B2 AgBr
functional: r2SCAN meta-GGA
atomic volume: 22.7 Å^3/atom
experimental value: AgBr (Fm-3m): volume 24.04 Å³/atom (diffraction)

BeLiPO4 (space group P6422)
functional: r2SCAN+rVV10
atomic volume: 10.6 Å^3/atom

PbAgSr (space group P63/mmc)
functional: r2SCAN+rVV10
atomic volume: 27.9 Å^3/atom

WMgC2 (space group R-3m)
functional: r2SCAN meta-GGA
atomic volume: 10.8 Å^3/atom

MoLi2F5 (space group C2/m)
functional: r2SCAN+U
atomic volume: 11.8 Å^3/atom

CaAg2Au3 (space group P6/mmm)
functional: r2SCAN meta-GGA
atomic volume: 20.6 Å^3/atom

MoZnB (space group Cmcm)
functional: r2SCAN meta-GGA
atomic volume: 11.6 Å^3/atom

Ba2As (space group R-3m)
functional: DFT-LDA
atomic volume: 48.0 Å^3/atom
experimental value: Ba2As (I4/mmm): volume 38.07 Å³/atom (diffraction)

La2CSe (space group R-3m)
functional: r2SCAN meta-GGA
atomic volume: 24.9 Å^3/atom

Ga2BaSi2O8 (space group C2/c)
functional: r2SCAN meta-GGA
atomic volume: 14.8 Å^3/atom
experimental value: volume 14.66 Å³/atom (diffraction)

NaLi2BN2 (space group I4mm)
functional: r2SCAN meta-GGA
atomic volume: 10.6 Å^3/atom

Ni3Bi2Se2 (space group C2/m)
functional: r2SCAN meta-GGA
atomic volume: 19.5 Å^3/atom
experimental value: volume 19.37 Å³/atom (diffraction)

Cu3TaSr2P4 (space group P-3m1)
functional: r2SCAN+rVV10
atomic volume: 19.6 Å^3/atom

InNa4Br5 (space group I4/m)
functional: vdW-DF-cx
atomic volume: 28.7 Å^3/atom

Al2ZnS4 (space group Fd-3m)
functional: r2SCAN+rVV10
atomic volume: 17.8 Å^3/atom
experimental value: volume 17.88 Å³/atom (diffraction)

InLi2Sb (space group Fm-3m)
functional: HSE06 hybrid DFT
atomic volume: 21.1 Å^3/atom

ordered Hf0.5Zr0.5OSe (space group R3m)
functional: r2SCAN meta-GGA
atomic volume: 18.5 Å^3/atom

PtRb2H3Br3 (space group P31m)
functional: r2SCAN+rVV10
atomic volume: 23.8 Å^3/atom

Hf3Ni3Ga (space group Cmcm)
functional: r2SCAN+rVV10
atomic volume: 15.6 Å^3/atom

Ni3Cs2S4 (space group P63/mmc)
functional: r2SCAN+rVV10
atomic volume: 24.3 Å^3/atom

BeBr2 (space group P3m1)
functional: rev-vdW-DF2
atomic volume: 23.9 Å^3/atom
experimental value: BeBr2 (Ibam): volume 26.77 Å³/atom (diffraction)

orthorhombic TaLaO4
functional: HSE06 hybrid DFT
atomic volume: 13.7 Å^3/atom
experimental value: volume 13.61 Å³/atom (diffraction)

PdTe (space group Fm-3m)
functional: GGA-PBEsol
atomic volume: 20.9 Å^3/atom
experimental value: PdTe (P63/mmc): volume 21.17 Å³/atom (diffraction)

MgCaSi (space group F-43m)
functional: r2SCAN meta-GGA
atomic volume: 25.4 Å^3/atom
experimental value: MgCaSi (Pnma): volume 22.68 Å³/atom (100 K, diffraction)

AlLi2Si3 (space group P-4m2)
functional: r2SCAN meta-GGA
atomic volume: 16.7 Å^3/atom

Si2PH (space group Pnma)
functional: r2SCAN meta-GGA
atomic volume: 18.5 Å^3/atom

Rh2Li3H6 (space group I4/mmm)
functional: r2SCAN meta-GGA
atomic volume: 8.2 Å^3/atom

NpLa3O8 (space group Pm-3m)
functional: r2SCAN meta-GGA
atomic volume: 14.2 Å^3/atom

CaAgCl3 (space group R3c)
functional: r2SCAN+rVV10
atomic volume: 25.2 Å^3/atom

In2SrP2 (space group P63/mmc)
functional: r2SCAN meta-GGA
atomic volume: 26.4 Å^3/atom
experimental value: volume 25.86 Å³/atom (90 K, diffraction)

Li6BeO4 (space group Pban)
functional: r2SCAN meta-GGA
atomic volume: 7.9 Å^3/atom

ZrICl (space group P3m1)
functional: PBE+D3
atomic volume: 25.4 Å^3/atom